DFT results

With DFT (PBEsol), we obtain for trigonal Cu2GaO4Sc (P-3m1) a static dielectric constant of 12.0.
Calculations on rhombohedral AgF2H (R-3m) with DFT (PBEsol) yield a static dielectric constant of 6.6.
With DFT (PBE), we obtain for O3-CoNaO2 (at a pressure of 20 GPa) (remark: doubtful) a static dielectric constant of 9.5.
Calculations on Al5P3As2 (I-4m2) (-1.5% biaxial strain in the (110) plane) with r2SCAN meta-GGA yield a static dielectric constant of 9.7.
Calculations on tetragonal ordered Hf0.75Zr0.25O2 (P-4m2) with DFT (PBEsol) (remark: doubtful) yield a static dielectric constant of 60.2.
Calculations on tetragonal Al2InN4Sc (I-4) ((001) biaxial strain, ε = +1%) with DFT (PBE) yield a static dielectric constant of 11.2.
With DFT (PBE), we obtain for rhombohedral CNNaO (R3m) (+2.4% uniaxial deformation along [0001]) a static dielectric constant of 4.9.
Calculations on CO2 (P43212) with DFT (PBE) yield a static dielectric constant of 7.6. Experiment gives CO2 (Pa-3) a static permittivity of 2.12 (polycrystal, 96% dense, time-domain reflectometry).
Calculations on vacancy-ordered double perovskite Cs2PbCl6 (Fm-3m) (at 1.5 GPa) with DFT (PBE) (remark: doubtful) yield a static dielectric constant of 6.1.
With DFT (PBEsol), we obtain for cubic NbSe4Tl3 (I-43m) a static dielectric constant of 21.0.
Calculations on trigonal AlBN2 (P3m1) (at a pressure of 16 GPa) with DFT (PBEsol) yield a static dielectric constant of 9.5.
With PBE+D3(BJ), we obtain for orthorhombic BrClN2Zr2 (Pmm2) ((001) biaxial strain, ε = +0.8%) a static dielectric constant of 18.3.